Simulation summary

GGA-PBEsol predicts that a neutral Th vacancy defect (VTh) (next to 4 Ga and 8 Si) in tetragonal thorium gallium silicide (ThGaSi) [I4̄m2] (30-atom supercell, elemental reference states) has a formation energy of 3.66 eV. PBE+D3(BJ) gives As substituting for Se (next to 3 Hf) in HfZrS3Se [P3m1] (1 in 6) a ΔE_sub of 2.25 eV. PBE0@PBE predicts that a 2D sheet of monoclinic MoSTe [Cm] (1L) (remark: doubtful) has an ionisation energy of 5.42 eV. optB88-vdW gives a 2D sheet of rhombohedral BiSbBr₆ [R3] (3 monolayers) a cleavage energy of 0.26 J/m². PBE+D3(BJ) gives a 2D sheet of trigonal TiSSe [P3m1] (3 monolayers) a near-Fermi-level density of states (DOS, window half-width ≈ 0.2 eV) of 0.239 states/eV per atom. SevenNet-0+D3(BJ) (machine-learned potential) gives rhombohedral InGaSSe [R3m] a lowest zone-center optical phonon frequency (negative if imaginary) of 34.05 cm-1. TPSS gives Pb substituting for Ga in GaAlPSb [R3m] (1 in 7) a near-Fermi-level density of states (DOS, window half-width ≈ 0.4 eV) of 0.149 states/eV per atom. GGA-PBE gives Ge on the Sb site (GeSb) in trigonal Al₃As₂Sb [P3m1] (sublattice concentration 1/4) (remark: doubtful: it includes the strain energy of another functional's geometry) a ΔE_sub of 0.61 eV. GGA-PBEsol predicts that monoclinic cesium rubidium barium iodide (CsRb₃Ba₄I₁₂) [Pm] has a directional harmonic mean hole mass ⟨1/m_h*⟩⁻¹ of 0.950 m_e and a ΔE_mix vs. Pnma CsBaI₃ and Pnma RbBaI₃ of 0.289 meV/atom. PBE0@PBE predicts that Hf3ZrO8 [Pmm2] has a calculated largest energy gap near the Fermi level of 7.086 eV and a calculated occupied-unoccupied gap of 7.086 eV. Measurements on Cd0.5Zn0.5S0.5Se0.5 (wurtzite, P63mc) find a band gap of 2.43 eV (film, 300 K, optical transmission). HSE06@PBE predicts that a (112̄0) slab of rhombohedral CdZnSSe [R3m] (12.0 Å slab) has a calculated band gap of 2.35 eV. BLYP predicts that a neutral Li interstitial (Liᵢ) in B1 cadmium sulfide (periodic cell with 32 atoms) (remark: doubtful) has a net magnetic moment of the simulation cell (spin only) of 0.017 μ_B and a maximum spin magnetic moment on a single atom of 0.001 μ_B. GGA-PBE gives a (100) slab of monoclinic cobalt monogermanide [C2/m] (5.8 Å slab) an average nearest-neighbor distance of 2.365 angstrom, a film thickness measured between the outermost atomic centers of 4.390 angstrom and a minimum nearest-neighbour distance of 2.306 angstrom. GGA-PBEsol predicts that N substituting for O (next to 2 Hf and 1 Sn) in HfSnO4 [Cmmm] (under -0.8% of biaxial strain in the (010) plane ({110} on the underlying tetragonal axes), 25% N) has a unit-cell edge length a of 6.720 angstrom, a b lattice parameter of 6.872 angstrom, a length of lattice vector c of 3.169 angstrom, an average distance from the dopant site to its 3 nearest neighbors of 2.088 angstrom and a ΔV/V (per-atom volumes) of 0.435 %. GGA-PBE gives a (111) slab of cubic Mg-In compound MgIn₃ [Pm3̄m] (10.7 Å slab) (remark: doubtful) a near-Fermi-level density of states (DOS, window half-width ≈ 0.2 eV) of 0.345 states/eV per atom. r²SCAN gives a (010) slab of triclinic scandium tantalate [P1̄] (5.1 Å slab) an average nearest-neighbor distance of 1.938 angstrom, a film thickness measured between the outermost atomic centers of 4.016 angstrom and a minimum nearest-neighbour distance of 1.903 angstrom.